Experiment gives unstrained Fe3Sn (P63/mmc) an ordered moment of 2.2 μB (for Fe, saturation magnetisation).
Q: What does DFT-PBEsol give for D019 Fe3Sn in P63/mmc (-1% uniaxial strain along [1-100])?
A: The density of states within about 0.2 eV of the Fermi level is 0.635 states/eV per atom, the spin polarisation near the Fermi level is -10.36 %, the largest spin moment on one atom is 2.243 μB, the energy relative to the unstrained cell is 0.593 meV/atom and the uniaxial stress, positive in tension is -1.592 GPa.

As measured, InSe (P-6m2) has a highest zone-centre phonon of 226 cm⁻¹ (Raman scattering).
Task: estimate the DFT (LDA) result for epsilon-InSe (remark: without LO-TO splitting).
Answer: top optical phonon 231 cm-1

Q: What does DFT-PBEsol give for Mg4TiSiO8 in F-43m?
A: The mean electronic relative permittivity is 3.443, the mean lattice thermal conductivity at 300 K is 17.47 W/(m K), the mean lattice thermal conductivity at 300 K with a single isotope of each element is 17.74 W/(m K), the long-wavelength refractive index (mean over directions) is 1.856 and the birefringence (extraordinary less ordinary index) is 0.000.

Task: estimate the rev-vdW-DF2 result for IrTeCl in P3m1.
Answer: lowest optical phonon at the zone centre (negative if imaginary) 146.4 cm⁻¹, mean lattice thermal conductivity at 300 K 10.93 W/(m K), lattice thermal conductivity across the c axis at 300 K 15.58 W/(m K), lattice thermal conductivity along the c axis at 300 K 1.642 W/(m K) and mean lattice thermal conductivity at 300 K with a single isotope of each element 11.08 W/(m K)

Task: estimate the DFT-r2SCAN result for LaSrMgIn in F-43m.
Answer: density of states within about 0.2 eV of the Fermi level 0.626 states/eV per atom, mean Fermi velocity 3.565 10⁵ m/s, Drude plasma energy (mean over directions) 2.761 eV and resistivity times mean free path, ρλ (mean over directions) 28.93 10⁻¹⁶ Ω m²

Q: What does DFT-HSE06 give for Ga5Al3P8 in P3m1?
A: The calculated band gap is 2.26 eV.

Task: estimate the DFT-r2SCAN result for BiInF4 in C2/c.
Answer: mean electron mass 0.61 m_e

Q: What does DFT-HSE06 give for AlB2-type HfB2 in P6/mmm (ε_[1-100] = -1%, uniaxial) (remark: without LO-TO splitting)?
A: The top optical phonon is 859 cm-1.

Q: What does DFT-PBEsol give for Rb4Al3GaSi2Ge2 in Imm2 (remark: doubtful: the gap is so narrow that the bands may be inverted)?
A: The mean electron mass is 0.22 m_e.

Task: estimate the DD-RSH-CAM result for NaCa2CsCl6 in R3 (in the NaSr2CsCl6 lattice).
Answer: calculated band gap 8.61 eV

Q: What does DFT (LDA) give for Na2AuCl in Fm-3m?
A: The energy of formation is -0.85 eV/atom.

Q: What does SOGGA give for Hf3TaC in Pm-3m?
A: The energy of formation is -0.23 eV/atom.

Q: What does DFT-PBEsol give for Mg3CdS3Se in Cm?
A: The bulk modulus is 55 GPa.

Q: What does HSEsol give for ZrIn3 in I4/mmm (+2.4% (001) biaxial strain)?
A: The calculated band gap is 0.00 eV.

Q: What does DFT-PBEsol give for HfPt2O6 in P-31m?
A: The shear modulus (Hill average) is 94.37 GPa, the Young's modulus (Hill average) is 248.3 GPa, the elastic constant C11 is 398.2 GPa, the elastic constant C12 is 201.9 GPa and the elastic constant C13 is 186.1 GPa.

Q: What does r2SCAN+rVV10 give for TiNiPd2 in P4/mmm (under 6 GPa pressure)?
A: The calculated band gap is 0.00 eV.

Task: estimate the WC result for AlB2N2P in I-4m2.
Answer: calculated smallest direct gap 1.263 eV

Q: What does PET-OMat-S (machine-learned potential) give for Zr2AgAs4 in P-4m2?
A: The shear modulus (Hill average) is 40.86 GPa, the Young's modulus (Hill average) is 106.6 GPa, the elastic constant C11 is 157.1 GPa, the elastic constant C12 is 84.11 GPa, the elastic constant C13 is 61.09 GPa and the elastic constant C33 is 112.6 GPa.

Task: estimate the DFT (LDA) result for InAl6Sb3As4 in C2/m (under 2 GPa pressure).
Answer: density of states within about 0.4 eV of the Fermi level 0.357 states/eV per atom

Q: What does DFT-r2SCAN give for TiV2C in Cmcm?
A: The lowest optical phonon at the zone centre (negative if imaginary) is 187.5 cm⁻¹.

Q: What does DFT-PBEsol give for KAg2Cu3P2 in R-3m?
A: The energy of formation is -0.10 eV/atom.

Q: What does rev-vdW-DF2 give for NbMoS3Se in P3m1?
A: The density of states within about 0.2 eV of the Fermi level is 0.503 states/eV per atom.

Task: estimate the optB88-vdW result for TiTeH2 in R-3m.
Answer: density of states within about 0.2 eV of the Fermi level 0.201 states/eV per atom

Q: What does DFT-PBEsol give for Sr6S5Se in C2/m?
A: The transverse speed of sound in a polycrystal is 2.932 km/s and the elastic Debye temperature is 321.9 K.

Task: estimate the DFT-PBEsol result for Sc2SnN3 in Immm.
Answer: density of states within about 0.2 eV of the Fermi level 0.255 states/eV per atom, shear modulus (Hill average) 91.86 GPa, Young's modulus (Hill average) 232.3 GPa, Poisson's ratio (Hill average) 0.265, longitudinal speed of sound in a polycrystal 7.064 km/s and transverse speed of sound in a polycrystal 3.997 km/s

Q: What does SOGGA give for TaNb2Au6Pb3 in Cmmm (in the TaNb2Au6Ga3 lattice)?
A: The density of states within about 0.4 eV of the Fermi level is 0.460 states/eV per atom.

Q: What does DFT-PBEsol give for CdAl4O7 in C2/c?
A: The energy of formation is -2.71 eV/atom.

Task: estimate the r2SCAN+SOC result for SnTe in Pnma (under 4 GPa pressure).
Answer: density of states within about 0.2 eV of the Fermi level 0.056 states/eV per atom

Task: estimate the DFT (LDA) result for Sr2PdH4 in I4/mmm (on the lattice of Ba2PdH4).
Answer: calculated band gap 0.92 eV

Q: What does DFT-r2SCAN give for LiScAlBiO6 in R3 (-1.5% uniaxial strain along [1-100])?
A: The calculated band gap is 1.79 eV.

Task: estimate the HSE06+D3(BJ) result for Al3InO4Cl4 in Fmm2.
Answer: mean electron mass 0.45 m_e

Q: What does DFT-HSE06 give for CdMg3SeTe3 in P3m1?
A: The energy of formation is -1.00 eV/atom.